Computed values

Formula & Space group & System & measured & Theory & Remark & Result \\
\hline
alpha-Ta2C & P-3m1 & at 3 GPa & Ta2C (P-3m1) at ambient pressure: volume = 13.77 Å³/atom (293 K, diffraction) & DFT (PBEsol) & - & V/N 13.5 Å³ per atom \\
K4CdSb2 & R-3m & - & - & PET-MAD-S 1.6 (machine-learned potential) & - & Hill shear modulus 5.22 GPa; isotropic Young's modulus in the Voigt–Reuss–Hill (VRH) scheme 13.77 GPa; C11 23.55 GPa; C12 7.50 GPa; C13 5.32 GPa; C33 31.61 GPa \\
Cd₂ZnSe₃ & I4̄m2 & - & - & PET-OMAD-S (machine-learned potential) & - & Hill shear modulus 18.72 GPa; isotropic Young's modulus in the Voigt–Reuss–Hill (VRH) scheme 50.40 GPa; C11 84.07 GPa; C12 30.89 GPa; C13 47.57 GPa; C33 71.38 GPa \\
AlB2-type NbB2 & P6/mmm & - & density = 6.98 g/cm³ (hexagonal), a = 3.089, c = 3.303 Å (ε, hexagonal) & DFT (PBEsol) & - & density ρ 6.972 g/cc; average nearest-neighbor distance 2.001 angstrom; lattice parameter a 3.097 angstrom; lattice parameter c 3.285 angstrom; avg. NN distance at the Nb site (12 neighbors) 2.428 angstrom \\
rutile-type iridium oxide & - & at 3 GPa & - & DFT (PBEsol) & - & B0 315 GPa \\
delafossite silver indium oxide & - & +1.2% biaxial strain in the (0001) plane & unstrained AgInO2 (3-layer polytype, R-3m): highest zone-centre phonon = 614 cm⁻¹ (powder, Raman) & DFT (PBEsol) & without LO-TO splitting & top zone-centre optical mode 595 cm^-1 \\
body-centered cubic vanadium & - & +1.5% uniaxial strain along [001] & unstrained V (Im-3m): volume = 13.78 Å³/atom (diffraction) & DFT (PBE) & - & V/N 13.5 Å³ per atom \\
LiPtAl₂ & Fm3̄m & - & a = 5.991 Å (diffraction) & DFT (PBEsol) & - & lattice parameter a 6.037 angstrom; density ρ 7.728 g/cc; average nearest-neighbor distance 2.614 angstrom \\